DFT results

Hg5S2Se2Te (space group I-4m2, tetragonal), in the unit cell of Cd5S2Se2Te; HSE03; calculated band gap 0.00 eV
Zn5Ga (space group P-6m2), -4.5% uniaxial strain along [1-100], other dimensions held; PBEsol+D3(BJ); calculated band gap 0.00 eV
SiO2 (space group Ima2, orthorhombic); SCAN; calculated band gap 6.37 eV; vs expt.: SiO2 (phase not stated): band gap = 9.0 eV (300 K)
AlB2N2As (space group Cm, monoclinic); PBEsol; calculated band gap 0.00 eV
CdPb3O4, sheet; HSE06@PBE; calculated band gap 2.70 eV
Ho2O2S (space group P-3m1); LDA; calculated band gap 0.00 eV
GaInY2O6 (space group P-6m2, hexagonal), at 12 GPa; HSE06@PBE; calculated band gap 4.28 eV
HfSeTe, two-dimensional crystal; HSE06; calculated band gap 0.40 eV
BiNaF2Br2 (space group P4mm, tetragonal), in the unit cell of NaBiF2Cl2; PBE0; calculated band gap 3.43 eV
Mg3Zn5O8 (space group Pm); HSE06@PBE; calculated band gap 3.23 eV
AlSc2YN4 (space group R3m, rhombohedral); r2SCAN; calculated band gap 0.59 eV
As2TaOsO8 (space group I-4, tetragonal), in the unit cell of Sb2TaOsO8; PBE; calculated band gap 0.00 eV
AlGaN2 (space group R3m, rhombohedral), (0001) in-plane biaxial strain of +2%; HSE06@PBE; calculated band gap 3.55 eV
Zr2SnPtSe8, sheet, +1.6% uniaxial strain along a shortest lattice vector; LDA; calculated band gap 0.26 eV
ScLiK2Cl6 (space group Fm-3m, cubic); LDA; calculated band gap 3.63 eV
cubic perovskite SnPbO3; HSE03; calculated band gap 2.98 eV; vs expt.: SnPbO3 (Fd-3m): band gap = 2.8 eV (powder, UV-vis diffuse reflectance)
SnHfSSe3 (space group P3m1, trigonal), (0001) in-plane biaxial strain of +1%; TPSS; calculated band gap 0.46 eV
Zr5CuSn3 (space group P63/mcm); rev-vdW-DF2; calculated band gap 0.00 eV
Ga4Na9 (space group Cmcm, orthorhombic), (001) in-plane biaxial strain of -1.5%; r2SCAN; calculated band gap 0.00 eV
AuLiO (space group Fddd, orthorhombic); r2SCAN; calculated band gap 0.93 eV
cubic TiBaO3, under uniaxial strain of +1% in the [110] direction; LDA; calculated band gap 1.71 eV; vs expt.: unstrained TiBaO3 (Pm-3m): band gap = 3.41 eV (thermal gap from high-temperature equilibrium conductivity (above 600 C), conductivity minimum vs PO2)
galena (PbS); GW (G0W0 from PBE); calculated band gap 0.60 eV; vs expt.: band gap = 0.41 eV (powder, diffuse reflectance)
Al3AsSb2 (space group Imm2, orthorhombic), (001) in-plane biaxial strain of -2%; PBE+D3(BJ); calculated band gap 1.03 eV
PbTiO3 (space group Amm2); LDA; calculated band gap 2.19 eV
MnCdTe2 (space group Pm, monoclinic); LDA (VWN); calculated band gap 0.92 eV; vs expt.: MnCdTe2 (alloy, F-43m): band gap = 2.1 eV (293 K, optical absorption edge)
Mo2SSe2Te (space group P3m1, trigonal); LDA; calculated band gap 0.44 eV
Pb2CdSeTe2 (space group P3m1, trigonal); PBEsol; calculated band gap 0.77 eV
MgI2, sheet, -1.6% uniaxial strain in its plane, at right angles to a shortest lattice vector; PBE+D3(BJ); calculated band gap 3.52 eV
Nb2Ta3 (space group I4/mmm); optB88-vdW; calculated band gap 0.00 eV
PtHfS2Se2 (space group Pm, monoclinic); HSE06@PBE; calculated band gap 0.86 eV
GeTiO3 (space group Pm-3m); GW (G0W0 from PBE); calculated band gap 3.22 eV
TiSnPb2O6 (space group P4mm, tetragonal); r2SCAN; calculated band gap 2.00 eV